Calculated properties

Task: estimate the r2SCAN result for ScGa₂Al₃N₆ (Cm, monoclinic).
Answer: V/N 11.4 A^3/atom

Task: estimate the PBEsol result for ordered YSc₀.₅In₀.₅N₂ (Cm, monoclinic) ((001) biaxial strain, ε = +2%).
Answer: minimum optical phonon frequency ω_min at the Γ point (imaginary modes negative) 89.52 cm⁻¹, mean electronic dielectric constant ε∞ 9.631 and static refractive index n(0) averaged over directions 3.103

Q: What does PBE give for TiSi (Fm-3m, cubic)?
A: The V/N is 16.5 A^3/atom.

Q: What does PBE0@PBE give for In₃Se₂S (Cm, monoclinic) (+2% (100) biaxial strain, out-of-plane dimension fixed) (remark: doubtful: the step to a band edge, which was taken from another method's bands, may not hold here)?
A: The calculated band-gap energy is 1.44 eV.

Q: What does PET-OMat-S (machine-learned potential) give for LaMg2Ge2 (P-3m1)?
A: The elastic stiffness constant C44 is 27.41 GPa, the Hill-averaged Poisson ratio is 0.303, the polycrystalline longitudinal elastic wave velocity vl is 4.335 km s⁻¹, the transverse sound velocity vt of the polycrystalline aggregate is 2.306 km s⁻¹ and the Debye temperature from elastic constants is 261.1 K.

Task: estimate the r2SCAN+D3(BJ) result for MgZn (R-3m) (at 5 GPa) (remark: doubtful: it includes the strain energy of another functional's geometry).
Answer: H − H(CsCl-type) 129.8 meV atom⁻¹

Experiment gives unstrained BaTiO3 (P4mm) a smallest direct gap of 3.05 eV (298 K, optical absorption).
Q: What does HSE06 give for orthorhombic perovskite BaTiO₃ ((010) biaxial strain, ε = +1%)?
A: The calculated smallest valence-to-conduction band gap at the same k-point is 4.019 eV.

Task: estimate the r2SCAN result for Ba₃Sn₂RuO₉ (P-3m1, trigonal).
Answer: largest on-site spin moment 1.444 Bohr magnetons

Task: estimate the PBE+D3(BJ) result for SnPtS2Se2 (P3m1) (+2.25% shear strain between [11-20] and [0001]).
Answer: total energy per atom referenced to zero strain 0.545 meV atom⁻¹ and τ_shear 0.359 GPa

Q: What does HSE06 give for a nanosheet of Hf₃SnSe₄Te₄?
A: The calculated band-gap energy is 0.00 eV.

Q: What does PBEsol give for Ni₄N (P-43m, cubic) ((001) biaxial strain, ε = +2%)?
A: The V/N is 10.3 A^3/atom.

When K2PtBr6 (cubic, Fm-3m) at ambient pressure is measured, the highest zone-centre phonon is 251 cm⁻¹ (powder, infrared and INS).
Q: What does LDA give for K₂PtBr₆ (Fm-3m, cubic) (at 2 GPa) (remark: without LO-TO splitting)?
A: The highest phonon wavenumber at q = 0 (without LO–TO splitting) is 258 cm⁻¹.

Task: estimate the r2SCAN result for Zr₄Al₃C₆ (P6₃/mmc, hexagonal) (uniaxial strain ∥ [11-20]: +1%).
Answer: near-Fermi-level density of states (DOS, window half-width ≈ 0.4 eV) 0.085 states/eV per atom, total energy per atom referenced to zero strain 1.467 meV atom⁻¹ and longitudinal stress in uniaxial tension (+) or compression (−) 3.872 GPa

Task: estimate the PBE result for W₃Mo₃Co₇ (R3m, rhombohedral).
Answer: calculated band-gap energy 0.00 eV

Q: What does PBEsol give for PdCo₂ (P-3m1, trigonal)?
A: The E_f is 0.09 eV/atom.

Q: What does PBE give for ZnCd₂WN₄ (Pc, monoclinic) ((001) biaxial strain, ε = -1.5%)?
A: The directional harmonic mean hole mass ⟨1/mh*⟩⁻¹ is 1.347 m_0.